First-principles data

compound & space group & case & observed & functional & remark & result \\
\hline
SiO$_2$ & P6$_3$22 & substitutional Sb impurity at the Si site, 8.33% Sb-doped & - & GGA-PBEsol & - & a-axis length 5.070 angstrom; lattice constant c 8.789 angstrom; mean distance between the dopant and its 4 nearest neighbours 1.985 angstrom; per-atom volume change ΔV/V$_0$ 2.616 % \\
hexagonal CdS & - & - & a = 4.137 Å (hexagonal), density = 4.8 g/cm³ (hexagonal) & GGA-PBE & - & a-axis length 4.203 angstrom; lattice constant c 6.841 angstrom; ρ 4.584 g cm⁻³; average nearest-neighbour interatomic distance 2.570 angstrom; shortest interatomic distance 2.570 angstrom \\
CoPtNi & P3m1 & - & - & GGA-PBEsol & - & a-axis length 2.616 angstrom; lattice constant c 6.211 angstrom; ρ 14.10 g cm⁻³; average nearest-neighbour interatomic distance 2.481 angstrom; shortest interatomic distance 2.413 angstrom \\
PdPtTe2 & R3m & As substituting for Te (next to 3 Pt), 12.5% As & - & rev-vdW-DF2 & - & a-axis length 3.969 angstrom; lattice constant c 19.84 angstrom; mean distance between the dopant and its 3 nearest neighbours 2.461 angstrom; per-atom volume change ΔV/V$_0$ -1.935 % \\
C14 Mg$_2$Y & - & - & a = 6.037 Å (MgZn2 type) & GGA-PBEsol & - & a-axis length 6.002 angstrom; lattice constant c 9.744 angstrom; ρ 3.004 g cm⁻³; average nearest-neighbour interatomic distance 3.129 angstrom; shortest interatomic distance 2.922 angstrom \\
Ti$_5$CN$_4$ & C2/m & - & - & r²SCAN & - & a-axis length 9.989 angstrom; lattice parameter b 3.009 angstrom; lattice constant c 7.378 angstrom \\
rammelsbergite (NiAs2) & Pnnm & - & a = 4.758, b = 5.795, c = 3.545 Å (diffraction, on the paper's own axes) & GGA-PBEsol & - & a-axis length 4.662 angstrom; lattice parameter b 5.757 angstrom; lattice constant c 3.573 angstrom \\
HfTiS4 & P2/m & - & - & PBE+D3(BJ) & - & a-axis length 5.637 angstrom; lattice parameter b 3.492 angstrom; lattice constant c 6.038 angstrom; ρ 4.955 g cm⁻³; average nearest-neighbour interatomic distance 2.449 angstrom; cell angle beta (conventional cell) 90.04 ° \\
MgAl$_3$B$_8$ & P6/mmm & substitutional C impurity at the B site (site 2 of 2), 12.5% C-doped & - & GGA-PBE & - & a-axis length 2.988 angstrom; lattice constant c 14.09 angstrom; mean distance between the dopant and its 3 nearest neighbours 1.747 angstrom; per-atom volume change ΔV/V$_0$ 3.210 % \\
CoCu$_2$ & I4/mmm & - & - & GGA-PBEsol & - & a-axis length 2.452 angstrom; lattice constant c 11.00 angstrom; ρ 9.339 g cm⁻³; average nearest-neighbour interatomic distance 2.452 angstrom; shortest interatomic distance 2.452 angstrom \\
half-Heusler LiZnAs & F-43m & - & a = 5.939 Å (powder, X-ray diffraction), density = 4.58 g/cm³ (zincblende) & GGA-PBE & - & a-axis length 5.972 angstrom; ρ 4.591 g cm⁻³; average nearest-neighbour interatomic distance 2.586 angstrom; average distance d$_{avg}$ from As to the 8 nearest atoms 2.586 angstrom \\
InGaZnO$_4$ & R3m & substitutional Si impurity at the Ga site, 1/4 substitution & - & GGA-PBEsol & - & a-axis length 3.320 angstrom; lattice constant c 25.66 angstrom; mean distance between the dopant and its 5 nearest neighbours 1.767 angstrom; per-atom volume change ΔV/V$_0$ -0.349 % \\
RhLiPb4 & I422 & - & - & GGA-PBEsol & - & a-axis length 6.846 angstrom; lattice constant c 5.698 angstrom; ρ 11.67 g cm⁻³; average nearest-neighbour interatomic distance 2.901 angstrom; average distance d$_{avg}$ from Li to the 10 nearest atoms 2.911 angstrom \\
KAs$_4$O$_6$Cl & P6/mmm & - & a = 5.252, c = 8.88 Å (X-ray diffraction) & GGA-PBE & - & a-axis length 5.338 angstrom; lattice constant c 9.219 angstrom \\
Hf3Zr2 & C2/m & - & - & GGA-PBE & - & a-axis length 19.59 angstrom; lattice parameter b 3.223 angstrom; lattice constant c 7.542 angstrom; ρ 10.42 g cm⁻³; average nearest-neighbour interatomic distance 3.141 angstrom; cell angle beta (conventional cell) 106.0 ° \\
Ga$_4$B$_2$P$_5$Sb & P3m1 & - & - & GGA-PBE & - & a-axis length 3.738 angstrom; lattice constant c 18.73 angstrom \\
Zr3Ge3N8 & R3 & - & - & GGA-PBEsol & - & a-axis length 9.411 angstrom; lattice constant c 6.835 angstrom \\
Pt$_4$SSe$_7$ & - & substitutional vanadium impurity at the Pt site (site 1 of 3) in a sheet, 1/8 substitution & - & GGA-PBE & - & a-axis length 6.391 angstrom; lattice parameter b 7.331 angstrom; thickness between the outermost atoms 2.943 angstrom; mean distance between the dopant and its 6 nearest neighbours 2.543 angstrom; relative change in area per atom -2.520 % \\
GaAl3N4 & P3m1 & - & - & GGA-PBEsol & - & a-axis length 3.130 angstrom; lattice constant c 10.08 angstrom; ρ 4.013 g cm⁻³; average nearest-neighbour interatomic distance 1.902 angstrom; shortest interatomic distance 1.897 angstrom \\
MnFe$_2$Co$_2$ & C2/m & - & - & GGA-PBE & - & a-axis length 9.062 angstrom; lattice parameter b 2.835 angstrom; lattice constant c 6.360 angstrom; ρ 8.097 g cm⁻³; average nearest-neighbour interatomic distance 2.455 angstrom; cell angle beta (conventional cell) 134.4 ° \\
monoclinic WO$_3$ & P2$_1$/c & substitutional Mo impurity at the W site (site 1 of 2), 1/8 substitution & - & GGA-PBEsol & doubtful: the cells may differ in a second way, such as a distortion that only some of them made, so their differences needn't come from the stated change & a-axis length 7.641 angstrom; lattice parameter b 7.462 angstrom; lattice constant c 7.640 angstrom; mean distance between the dopant and its 6 nearest neighbours 1.922 angstrom; per-atom volume change ΔV/V$_0$ -0.714 % \\
wurtzite AlN & P6$_3$mc & substitutional Cd impurity at the Al site, 1/18 substitution & - & r²SCAN & - & a-axis length 3.126 angstrom; lattice constant c 5.044 angstrom; mean distance between the dopant and its 4 nearest neighbours 2.171 angstrom; per-atom volume change ΔV/V$_0$ 2.780 % \\
PbLa$_2$TiO$_6$ & R-3 & substitutional Sb impurity at the Ti site, 1/4 substitution & - & GGA-PBE & - & a-axis length 6.181 angstrom; lattice constant c 14.15 angstrom; mean distance between the dopant and its 6 nearest neighbours 2.027 angstrom; per-atom volume change ΔV/V$_0$ 1.399 % \\
CuAu-I ordered InGaAs2 & P-4m2 & Si substituting for Ga, 1 in 8 & - & GGA-PBEsol & - & a-axis length 4.160 angstrom; lattice constant c 5.906 angstrom; mean distance between the dopant and its 4 nearest neighbours 2.423 angstrom; per-atom volume change ΔV/V$_0$ 0.289 % \\